TaWO5 in C2/c
functional: r2SCAN+rVV10
formation energy from the elements: -2.62 eV per atom

ScCoC2(110) in P4/nmm, spin-paired calculation
functional: r²SCAN
γ_surf: 1.75 J m-2

CrSi28C3 in I-43m
functional: B3LYP
V/N: 18.5 Å^3/atom

Na2HgSiTe4 in I-42m
functional: an optimally tuned hybrid (PBE-based)
tuned short-range Fock exchange fraction α: 31.3 %
spread of the WF selected for tuning: 3.05 Å²

AgCu7Sb8F48 in Fm-3m
functional: r²SCAN
bulk modulus B0: 54 GPa

LaAu3Ge2 in C2/m
functional: r²SCAN
formation energy from the elements: -0.53 eV per atom

CaZnSe2(010) in Pmn2_1
functional: r2SCAN+rVV10
remark: about 2.3 eV more on a face of like energy
χ (semilocal DFT): 1.83 eV
ionization potential (semilocal DFT): 3.84 eV

TaW7 in Im-3m, interstitial Be atom
functional: r²SCAN
binding energy of a single interstitial Be atom: -4.02 eV
volume occupied by a single inserted Be atom: 11.8 Å3
difference in total cell magnetic moment (with minus without one interstitial Be atom): 0.00 μ_B

ordered Cd0.5Zn0.5S in P-4m2, Ag on the Cd site
functional: r2SCAN, against HSE06's band edges
acceptor CTL w.r.t. VBM: 0.94 eV
ionization energy of the deepest defect level, measured from the nearer band edge: 0.94 eV

RbSb2Se4 in P-1
functional: HSE06
theoretical energy band gap: 1.60 eV

HfNi3Si2(100) in C2/m
functional: r²SCAN
remark: on the second side of (100), nearest to Hf and Ni
r²SCAN barrier height ΔE‡ for dissociating adsorbed H2O: 0.33 eV
transition-state (TS) energy for H2O splitting at the r2SCAN level: -0.9 eV

Zn4SeS3 in R3m, interstitial N
functional: the study of a defect (r2SCAN, against HSE06's band edges)
defect formation energy at mid-gap under the most favorable growth conditions: 4.48 eV
formation energy of the interstitial with the Fermi level at midgap, referenced to the pure element: 3.45 eV

AlSb in F-43m
functional: HSEsol
theoretical minimum direct energy gap: 2.37 eV
theoretical fundamental gap including spin–orbit effects: 1.45 eV
ρ: 4.29 g/cc
formation energy ΔEcp relative to the most competing phases: -262 meV per atom
measured: smallest direct gap = 2.3 eV, band gap = 1.58 eV (zincblende, 300 K), density = 4.26 g/cm³ (300 K)

ScWB4(112) in Immm
functional: r²SCAN
γ_surf: 2.11 J m-2

behierite (tantalum orthoborate)
functional: r²SCAN
net magnetic moment μ: 0.00 μB/atom

GeNb2Te4 in P2_1/c
functional: r2SCAN+rVV10
E_exfol: 20.4 meV/Å^2
exfoliation energy per unit area without the van der Waals term: 3.96 meV/Å^2

SrAg2Sn2 in I4/mmm
functional: r²SCAN
V/N: 25.7 Å^3/atom
measured: volume = 25.58 Å³/atom (diffraction)

Si2Se in Cmcm
functional: optB86b-vdW
net magnetic moment μ: 0.00 μB/atom

NaSrYWO6(210) in F-43m
functional: r²SCAN
remark: perhaps lowered by a distortion
γ_surf: 1.22 J m-2

Ta3V3C in Fd-3m
functional: r²SCAN
V/N: 14.2 Å^3/atom

SnV6O12(0001) in R-3
functional: r²SCAN
γ_surf: 0.93 J m-2

Sm2MgPdO6 in P2_1/c
functional: the free ion's multiplets
free-ion μ_eff of the f ion at 300 K: 1.6 μ_B

HfNi3(121) in Pmmn, spin-paired calculation
functional: r2SCAN+rVV10
γ_surf: 2.74 J m-2

Ca2CrO4 in Pna2_1
functional: r2SCAN+U
remark: the magnetic order is undecided
largest local moment: 1.55 μ_B
μ0M: 0.00 T
energy of the lowest non-ferromagnetic order relative to the ferromagnetic state: -2 meV per magnetic atom